Computed values

monoclinic Mn2Li3F7 (C2/c, No. 15) was studied in PBE+U, where its mean atomic volume equals 11.7 Å³ per atom.

monoclinic ordered In0.25Ga0.75As (Cm, No. 8) was studied in PBEsol, where its B_0 equals 62 GPa.

A two-dimensional crystal of Bi3SbTe6 (biaxial strain ε_∥ = +3%) was studied in PBE+D3, where its ionization energy equals 5.35 eV.

rhombohedral Sc2AlLaO6 (R32, No. 155) was studied in MACE-MPA-0 (machine-learned potential), where its wavenumber of the lowest-lying optical phonon at the Brillouin zone centre (negative if imaginary) equals -175.8 cm^-1.

Within rev-vdW-DF2, orthorhombic WO2F2 (Pmc2_1, No. 26) ((100) in-plane biaxial strain of +2%) (remark: doubtful) is found to have a longest W bond length in the first coordination shell of 2.200 Å.

Within PBE, TiN is found to have a mean atomic volume of 9.6 Å³ per atom. In experiments on it, the volume is 9.51 Å³/atom (diffraction).

Within PBEsol, CrTiCN (Cm) (-1.2% biaxial strain in the (001) plane) is found to have a magnetization M of 0.00 μ_B/atom.

rhombohedral Li6SbBi (R-3m, No. 166) ((0001) in-plane biaxial strain of -0.5%) was studied in r2SCAN, where its calculated direct band gap equals 1.675 eV.